DFT results

ordered Mg0.5Hg0.5S [P-4m2], ε_biax = -1% in the (001) plane; PBEsol on HSE06 bands + SOC; electron mobility averaged over all directions at 300 K: 200.3 cm² V⁻¹ s⁻¹; mean μe in the strained plane at 300 K: 196.5 cm² V⁻¹ s⁻¹; out-of-plane component of the electron mobility μn under in-plane strain (300 K): 207.8 cm² V⁻¹ s⁻¹
zinc-blende GaSb [F-43m], ε_biax = -0.75% in the (110) plane; PBEsol on HSE06 bands + SOC; electron mobility averaged over all directions at 300 K: 8279 cm² V⁻¹ s⁻¹; mean μe in the strained plane at 300 K: 8069 cm² V⁻¹ s⁻¹; out-of-plane component of the electron mobility μn under in-plane strain (300 K): 8699 cm² V⁻¹ s⁻¹; directionally averaged hole mobility at 300 K: 1401 cm² V⁻¹ s⁻¹; average hole mobility in the strained plane at 300 K: 1713 cm² V⁻¹ s⁻¹; component of the hole mobility tensor normal to the strained plane at 300 K: 776.1 cm² V⁻¹ s⁻¹; vs measured: unstrained GaSb (F-43m): electron mobility 5000 cm²/(V s) (295 K); unstrained GaSb (zincblende, F-43m): hole mobility 1000 cm²/(V s)
GaBPSb [P3m1], under uniaxial strain of -3% in the [0001] direction; PBEsol on HSE06 bands + SOC; electron mobility averaged over all directions at 300 K: 267.3 cm² V⁻¹ s⁻¹; electron mobility along the stress direction at 300 K: 84.00 cm² V⁻¹ s⁻¹; average electron mobility perpendicular to the stress at 300 K: 358.9 cm² V⁻¹ s⁻¹; directionally averaged hole mobility at 300 K: 1924 cm² V⁻¹ s⁻¹; hole mobility parallel to the applied stress at 300 K: 893.7 cm² V⁻¹ s⁻¹; 300 K mobility of holes averaged over directions perpendicular to the stress: 2440 cm² V⁻¹ s⁻¹
antifluorite Li2Se, pressure: 6 GPa; PBEsol on HSE06 bands + SOC; electron mobility averaged over all directions at 300 K: 222.6 cm² V⁻¹ s⁻¹; directionally averaged hole mobility at 300 K: 57.98 cm² V⁻¹ s⁻¹
antifluorite Li2Te [Fm-3m], under uniaxial strain of +2.4% in the [111] direction; PBEsol on HSE06 bands + SOC; electron mobility averaged over all directions at 300 K: 114.3 cm² V⁻¹ s⁻¹; electron mobility along the stress direction at 300 K: 112.3 cm² V⁻¹ s⁻¹; average electron mobility perpendicular to the stress at 300 K: 115.2 cm² V⁻¹ s⁻¹; directionally averaged hole mobility at 300 K: 54.14 cm² V⁻¹ s⁻¹; hole mobility parallel to the applied stress at 300 K: 25.59 cm² V⁻¹ s⁻¹; 300 K mobility of holes averaged over directions perpendicular to the stress: 68.42 cm² V⁻¹ s⁻¹
AlBN2 [Cm], ε_biax = +1% in the (001) plane; PBEsol on HSE06 bands + SOC; electron mobility averaged over all directions at 300 K: 147.3 cm² V⁻¹ s⁻¹; mean μe in the strained plane at 300 K: 172.8 cm² V⁻¹ s⁻¹; out-of-plane component of the electron mobility μn under in-plane strain (300 K): 96.20 cm² V⁻¹ s⁻¹
InSc2N3 [P-3m1]; PBEsol on HSE06 bands + SOC; electron mobility averaged over all directions at 300 K: 192.4 cm² V⁻¹ s⁻¹; μn (⊥ c, T = 300 K): 200.5 cm² V⁻¹ s⁻¹; electron mobility (∥ c, 300 K): 176.2 cm² V⁻¹ s⁻¹; directionally averaged hole mobility at 300 K: 203.7 cm² V⁻¹ s⁻¹; hole drift mobility μp (⊥ c, T = 300 K): 248.4 cm² V⁻¹ s⁻¹; hole mobility along the c axis at 300 K: 114.2 cm² V⁻¹ s⁻¹
zinc-blende AlAs [F-43m], +4.5% uniaxial strain along [001]; PBEsol on HSE06 bands + SOC; electron mobility averaged over all directions at 300 K: 453.7 cm² V⁻¹ s⁻¹; electron mobility along the stress direction at 300 K: 577.0 cm² V⁻¹ s⁻¹; average electron mobility perpendicular to the stress at 300 K: 392.0 cm² V⁻¹ s⁻¹; directionally averaged hole mobility at 300 K: 341.8 cm² V⁻¹ s⁻¹; hole mobility parallel to the applied stress at 300 K: 241.8 cm² V⁻¹ s⁻¹; 300 K mobility of holes averaged over directions perpendicular to the stress: 391.8 cm² V⁻¹ s⁻¹; vs measured: AlAs (F-43m): electron mobility 280 cm²/(V s) (300 K, weak doping limit); unstrained AlAs (zincblende, F-43m): hole mobility 200 cm²/(V s) (300 K, intrinsic)
antifluorite Na2S, ε_biax = +1.5% in the (110) plane; PBEsol on HSE06 bands + SOC; electron mobility averaged over all directions at 300 K: 79.61 cm² V⁻¹ s⁻¹; mean μe in the strained plane at 300 K: 79.44 cm² V⁻¹ s⁻¹; out-of-plane component of the electron mobility μn under in-plane strain (300 K): 79.97 cm² V⁻¹ s⁻¹
zinc-blende SiC, under uniaxial strain of -2% in the [110] direction; PBEsol on HSE06 bands + SOC; electron mobility averaged over all directions at 300 K: 2376 cm² V⁻¹ s⁻¹; electron mobility along the stress direction at 300 K: 2027 cm² V⁻¹ s⁻¹; average electron mobility perpendicular to the stress at 300 K: 2550 cm² V⁻¹ s⁻¹; directionally averaged hole mobility at 300 K: 374.0 cm² V⁻¹ s⁻¹; hole mobility parallel to the applied stress at 300 K: 784.0 cm² V⁻¹ s⁻¹; 300 K mobility of holes averaged over directions perpendicular to the stress: 169.0 cm² V⁻¹ s⁻¹; vs measured: unstrained SiC (cubic (β), F-43m): electron mobility 980 cm²/(V s) (single crystal, 300 K, high purity); unstrained SiC (β (cubic), F-43m): hole mobility 50 cm²/(V s)
rock-salt MgS [Fm-3m], under uniaxial strain of +1.5% in the [110] direction; PBEsol on HSE06 bands + SOC; electron mobility averaged over all directions at 300 K: 133.9 cm² V⁻¹ s⁻¹; electron mobility along the stress direction at 300 K: 158.8 cm² V⁻¹ s⁻¹; average electron mobility perpendicular to the stress at 300 K: 121.5 cm² V⁻¹ s⁻¹; directionally averaged hole mobility at 300 K: 27.30 cm² V⁻¹ s⁻¹; hole mobility parallel to the applied stress at 300 K: 6.085 cm² V⁻¹ s⁻¹; 300 K mobility of holes averaged over directions perpendicular to the stress: 37.90 cm² V⁻¹ s⁻¹
Al2GaN3 [P-3m1]; PBEsol on HSE06 bands + SOC; electron mobility averaged over all directions at 300 K: 502.4 cm² V⁻¹ s⁻¹; μn (⊥ c, T = 300 K): 485.4 cm² V⁻¹ s⁻¹; electron mobility (∥ c, 300 K): 536.3 cm² V⁻¹ s⁻¹
zinc-blende AlP; PBEsol on HSE06 bands + SOC; electron mobility averaged over all directions at 300 K: 520.4 cm² V⁻¹ s⁻¹; directionally averaged hole mobility at 300 K: 96.93 cm² V⁻¹ s⁻¹; vs measured: electron mobility 80 cm²/(V s) (zincblende, 300 K, intrinsic)
GaScYN3 [P3m1], ε_biax = -0.75% in the (0001) plane; PBEsol on HSE06 bands + SOC; electron mobility averaged over all directions at 300 K: 329.0 cm² V⁻¹ s⁻¹; mean μe in the strained plane at 300 K: 330.1 cm² V⁻¹ s⁻¹; out-of-plane component of the electron mobility μn under in-plane strain (300 K): 326.7 cm² V⁻¹ s⁻¹; directionally averaged hole mobility at 300 K: 162.6 cm² V⁻¹ s⁻¹; average hole mobility in the strained plane at 300 K: 72.60 cm² V⁻¹ s⁻¹; component of the hole mobility tensor normal to the strained plane at 300 K: 342.7 cm² V⁻¹ s⁻¹
BaAlGeH [P3m1]; PBEsol on HSE06 bands + SOC; electron mobility averaged over all directions at 300 K: 129.3 cm² V⁻¹ s⁻¹; μn (⊥ c, T = 300 K): 171.0 cm² V⁻¹ s⁻¹; electron mobility (∥ c, 300 K): 45.80 cm² V⁻¹ s⁻¹; electron mobility along the stress direction at 300 K: 45.80 cm² V⁻¹ s⁻¹; average electron mobility perpendicular to the stress at 300 K: 171.0 cm² V⁻¹ s⁻¹; directionally averaged hole mobility at 300 K: 161.2 cm² V⁻¹ s⁻¹
PtZrGe [F-43m], under uniaxial strain of -1% in the [110] direction; PBEsol on HSE06 bands + SOC; electron mobility averaged over all directions at 300 K: 63.93 cm² V⁻¹ s⁻¹; electron mobility along the stress direction at 300 K: 59.99 cm² V⁻¹ s⁻¹; average electron mobility perpendicular to the stress at 300 K: 65.90 cm² V⁻¹ s⁻¹; directionally averaged hole mobility at 300 K: 247.3 cm² V⁻¹ s⁻¹; hole mobility parallel to the applied stress at 300 K: 381.4 cm² V⁻¹ s⁻¹; 300 K mobility of holes averaged over directions perpendicular to the stress: 180.3 cm² V⁻¹ s⁻¹